As measured, Ga0.5In0.5P (alloy, F-43m) has a band gap of 1.85 eV (direct). Within PBE0, InGaP2 in P3m1 is found to have a theoretical energy band gap of 2.16 eV.

In experiments on unstrained Ag (Fm-3m), the band gap is 0 eV (a metal, no gap). Within PBEsol, Ag in Fm-3m (+3.6% uniaxial strain along [110]) is found to have a theoretical energy band gap of 0.00 eV.

Within PBEsol, ZrVC₂ in R3̄m (in the unit cell of ZrTaC₂) is found to have a theoretical energy band gap of 0.00 eV.

Within PBEsol, Ba₃TaTi₂O₉ in P4/mmm (at 6 GPa) is found to have a theoretical energy band gap of 0.00 eV.

Within PBE0@PBE, WMoO₆ in P4cc (-1.5% (100) biaxial strain) is found to have a theoretical energy band gap of 3.08 eV.

GeSiO4 in F-43m was studied in PBE0, where its theoretical energy band gap equals 6.72 eV.

Within LDA, half-Heusler NbCoSb (+2.4% (001) biaxial strain) is found to have a theoretical energy band gap of 0.00 eV.

Ni8CO in P4/mmm (no spin) was studied in HSE03, where its theoretical energy band gap equals 0.00 eV.

ZrVSe₄ in Pc (-0.8% (001) biaxial strain) was studied in PW91, where its theoretical energy band gap equals 0.00 eV.

As measured, HfTiO4 (orthorhombic, Pbcn) has an optical gap of 3.42 eV (film, as deposited, indirect allowed transition, XPS Hf:Ti 0.48:0.52, optical absorption). HfTiO₄ in P2₁2₁2 (-2% (001) biaxial strain) was studied in PBE, where its theoretical energy band gap equals 2.68 eV.

Measurements on Ta (Im-3m) find a band gap of 0 eV (a metal, no gap). Within LDA, Ta in Im3̄m is found to have a theoretical energy band gap of 0.00 eV.

TiMoGeSi₃ in C2 was studied in PBE, where its theoretical energy band gap equals 0.00 eV.

Within PBEsol, In₃AlGa₂P₆ in P31m ((0001)-plane biaxial strain: +2%, cell clamped out of plane) is found to have a theoretical energy band gap of 0.78 eV.

Mg3InGaO6 in R3m (-3% uniaxial strain along [0001]) was studied in PBE, where its theoretical energy band gap equals 2.09 eV.

In experiments on Si0.5Ge0.5 (alloy, amorphous), the optical gap is 1.43 eV (film, hydrogenated a-Si,Ge:H, about 50 at.% Ge, magnetron sputtered, Tauc plot). Within HSE06, 2H-SiGe is found to have a theoretical energy band gap of 1.01 eV.

InAl₂N₃ in Cmc2₁ was studied in B3LYP, where its theoretical energy band gap equals 3.84 eV.